Formula & Space group & Case & Method & Remark & Result & measured \\
\hline
HgCdPCl & Pmm2 & biaxially strained by -2.4% in the (010) plane & MACE-MPA-0 (machine-learned potential) & - & frequency of the lowest Γ-point optical mode (negative values denote imaginary frequencies) 45.92 cm-1 & - \\
MgTa2O6 & P42/mnm & +1.2% uniaxial strain along [001] & DFT (PBEsol) & - & average lateral strain -0.350 % & - \\
rutile molybdenum dioxide & - & - & r2SCAN+D3(BJ) & - & formation enthalpy -2.07 eV per atom & formation enthalpy -130 kcal/mol, or -1.879 eV/atom (tetragonal, TiO2 type, 298 K) \\
In$_{2}$Al$_{2}$N$_{3}$As & P3m1 & - & DFT (LDA) & - & DOS within ~0.2 eV of E$_{F}$ 0.100 states/eV per atom & - \\
Ni$_{2}$CoB$_{3}$ & Amm2 & - & DFT (r2SCAN) & - & formation enthalpy -0.26 eV per atom & - \\
PdIn & Pm-3m & - & DFT (PBEsol) & - & cell volume per atom 17.4 A^3/atom & - \\
TlZnScC$_{2}$ & P$\bar{4}$m2 & - & DFT (PBE) & doubtful & DOS within ~0.2 eV of E$_{F}$ 0.232 states/eV per atom & - \\
gallium phosphide & P6$_{3}$/mmc & - & GFN1-xTB (tight binding) & - & cell volume per atom 18.9 A^3/atom & GaP (F-43m): volume 20.24 Å³/atom (diffraction) \\
HfZnF$_{6}$ & Fm$\bar{3}$m & biaxially strained by -1.2% in the (110) plane & PET-OMat-S (machine-learned potential) & - & cell volume per atom 16.5 A^3/atom & - \\
Pb2GeSn & P3m1 & at 2 GPa & DFT (PBE) & - & cell volume per atom 34.6 A^3/atom & - \\
GaScN2 & P3m1 & - & DFT (PBEsol) & - & volumetric mass density 4.633 g/cm3; avg. NN distance r$_{NN}$ 1.984 Å; lattice parameter along the a axis 3.359 Å; lattice parameter c 5.235 Å; minimum nearest-neighbour distance for Ga 1.943 Å & - \\
Co$_{3}$Mn$_{3}$S$_{8}$ & R$\bar{3}$m & biaxially strained by -1.2% in the (0001) plane & BLYP & - & magnetization M 0.42 μ_B/atom & - \\